Simulation summary

1. ReSTe in P-6m2: rev-vdW-DF2 density of states within about 0.2 eV of the Fermi level 0.867 states/eV per atom
2. Pb2ZrTiO6 in P4/mmm: PBEsol elastic Debye temperature 463.9 K
3. monoclinic ordered Sn0.25Ge0.125Si0.625 in Cm, No. 8, uniaxially strained by +2.4% along [001]: PBE volume 24.7 Å³/atom
4. monoclinic Ta2NbN3 in Cm, No. 8, -2.4% (001) biaxial strain, out-of-plane dimension fixed: PBE mean distance to the nearest neighbour 2.182 Å, shortest distance from Ta to its first shell of neighbours 2.179 Å, longest distance from Ta to its first shell of neighbours 2.233 Å
5. monoclinic ZnTiWO6 in Cm, No. 8, uniaxially strained by +2% along [100]: LDA longest distance from O to its first shell of neighbours 2.147 Å, mean transverse strain -0.620 %
6. tetragonal V2OTeI2 in P4mm, No. 99, under 8 GPa: MS2 density of states within about 0.2 eV of the Fermi level 0.539 states/eV per atom
7. In2GaAlSb4 in Cm: PBE volume 33.2 Å³/atom
8. CaTe in Pm-3m: PET-OMat-S (machine-learned potential) volume 30.3 Å³/atom; vs measured: CaTe (Fm-3m): volume = 31.93 Å³/atom (diffraction)
9. hexagonal ScTl3C3 in P6_3/mmc, No. 194: PBE (remark: without LO-TO splitting) highest zone-center phonon frequency 524 cm-1
10. monoclinic ordered PtS0.5Se1.5 in P2/m, No. 10: LDA (remark: doubtful: it includes the strain energy of another functional's geometry) energy relative to the P21/m order 0.836 meV/atom
11. hexagonal Gd2O3, uniaxially strained by -3% along [11-20]: PBEsol lattice constant a 3.743 Å, lattice constant c 5.877 Å, density 8.683 g/cm³, mean distance to the nearest neighbour 2.282 Å, shortest distance from O to its first shell of neighbours 2.223 Å, longest distance from O to its first shell of neighbours 2.719 Å; vs measured: unstrained Gd2O3 (Ia-3): density = 7.61 g/cm³
12. hexagonal ordered In0.5Ga0.5Se in P-6m2, No. 187: SevenNet-0+D3(BJ) (machine-learned potential) shear modulus (Hill average) 14.17 GPa, Young's modulus (Hill average) 37.09 GPa, elastic constant C11 71.46 GPa, elastic constant C12 31.03 GPa, elastic constant C13 14.31 GPa, elastic constant C33 43.47 GPa